Computed values

Within DFT-PBEsol, CuIn2Pd3Sn2 [Pmm2] is found to have a heat of formation of -0.23 eV atom⁻¹.
AlAsPTl [P3m1] was studied in DFT (r2SCAN), where its heat of formation equals -0.23 eV atom⁻¹.
V2Ti2CN [Pm] was studied in MS2 (remark: doubtful: it includes the strain energy of another functional's geometry), where its heat of formation equals -0.88 eV atom⁻¹.
InO3Sc [Cm] was studied in DFT-PBE, where its heat of formation equals -2.45 eV atom⁻¹.
HfNiSi4 [R-3m] was studied in DFT-PBEsol, where its heat of formation equals -0.43 eV atom⁻¹.
Within DFT (r2SCAN), ordered Ba0.5Ca0.5Sb2 [Pm] (remark: doubtful: it includes the strain energy of another functional's geometry) is found to have a heat of formation of -0.79 eV atom⁻¹.
Within DFT-PBEsol, Ba3O2Se [I4/mmm] is found to have a heat of formation of -2.15 eV atom⁻¹.
Within DFT-PBEsol, Cu2InO4Sc [P-3m1] is found to have a heat of formation of -1.80 eV atom⁻¹.
Within r²SCAN+D3(BJ), ordered In0.5Ga0.5Te [R3m] (remark: doubtful: it includes the strain energy of another functional's geometry) is found to have a heat of formation of -0.41 eV atom⁻¹.
BiCuO4Sm [I4mm] was studied in DFT-PBE, where its heat of formation equals -1.71 eV atom⁻¹.
Within rSCAN, Al4NSb3 [Cmmm] (remark: doubtful: it includes the strain energy of another functional's geometry) is found to have a heat of formation of 0.40 eV atom⁻¹.
Within DFT-PBE, AgW [Cmme] is found to have a heat of formation of 0.33 eV atom⁻¹.
Within DFT-PBE, IrRuSi4 [P4/mmm] is found to have a heat of formation of -0.36 eV atom⁻¹.
Within PW91, Mo2NbSi8Zr [Amm2] (remark: doubtful: it includes the strain energy of another functional's geometry) is found to have a heat of formation of -0.27 eV atom⁻¹.
ordered Hf0.5Ti0.5O2 [Pc] was studied in SevenNet-0 (machine-learned potential), where its heat of formation equals -3.32 eV atom⁻¹. In the lab, Hf0.5Ti0.5O2 (orthorhombic alpha-PbO2 type, disordered, Pbcn) shows a formation enthalpy of -3.513 eV/atom (powder, 298 K, oxide-melt solution calorimetry with tabulated oxide enthalpies).
PbTiO3 [Amm2] was studied in DFT (LDA), where its heat of formation equals -2.77 eV atom⁻¹. Experimentally, PbTiO3 (macedonite, P4mm) has a formation enthalpy of -1198.7 kJ/mol (298.15 K).
c-sodium tetrathioantimonate was studied in rSCAN, where its heat of formation equals -0.95 eV atom⁻¹.
Within DFT-PBE, SnSi2O6 [C222] (remark: doubtful: it includes the strain energy of another functional's geometry) is found to have a heat of formation of -2.29 eV atom⁻¹.
GeIrPtSi [Pm] was studied in AM05 (remark: doubtful: it includes the strain energy of another functional's geometry), where its heat of formation equals -0.63 eV atom⁻¹.
Within SCAN, MoSi6Ta2 [C222] (remark: doubtful: it includes the strain energy of another functional's geometry) is found to have a heat of formation of -0.40 eV atom⁻¹.
CoNi2Cu [I-4m2] was studied in DFT (LDA) (remark: doubtful: it includes the strain energy of another functional's geometry), where its heat of formation equals 0.08 eV atom⁻¹.
half-Heusler GeHfPt was studied in DFT-PBE, where its heat of formation equals -0.98 eV atom⁻¹.
Within DFT-PBEsol, CuO8S2Sb [Pm] is found to have a heat of formation of -1.20 eV atom⁻¹.
Co3GeNiSi3 [R3] was studied in DFT-PBE (remark: doubtful: it includes the strain energy of another functional's geometry), where its heat of formation equals -0.42 eV atom⁻¹.
Within PET-OMAD-S (machine-learned potential), Ca2N2Zn [I4/mmm] is found to have a heat of formation of -0.82 eV atom⁻¹. When it is measured, the formation enthalpy is -379 kJ/mol (298 K, calorimetry).
Al4GaIn7N12 [P3m1] was studied in DFT (r2SCAN), where its heat of formation equals -0.54 eV atom⁻¹.
Within WC, beta-trigermanium tetranitride [P63/m] (started as P63/m) (remark: doubtful: it includes the strain energy of another functional's geometry) is found to have a heat of formation of -0.15 eV atom⁻¹. Experimentally, Ge3N4 (phase not stated) has a formation enthalpy of -63 kJ/mol, or -0.0933 eV/atom.
Sn2ScIn [Fm-3m] was studied in DFT-PBEsol (remark: doubtful: it includes the strain energy of another functional's geometry), where its heat of formation equals -0.10 eV atom⁻¹.
Within SCAN, GeF2 (germanium(II) fluoride) [P212121] (remark: doubtful: it includes the strain energy of another functional's geometry) is found to have a heat of formation of -2.19 eV atom⁻¹. As measured, it has a formation enthalpy of -157.35 kcal/mol (298 K).
LaScO3 [P3m1] was studied in RPBE (remark: doubtful: it includes the strain energy of another functional's geometry), where its heat of formation equals -3.13 eV atom⁻¹.
Within DFT-PBEsol, CdMgSe4Zn2 [Pm] is found to have a heat of formation of -0.76 eV atom⁻¹.
Within PET-OMat-S (machine-learned potential), MoReTe4 [P-6m2] (remark: doubtful: it includes the strain energy of another functional's geometry) is found to have a heat of formation of -0.03 eV atom⁻¹.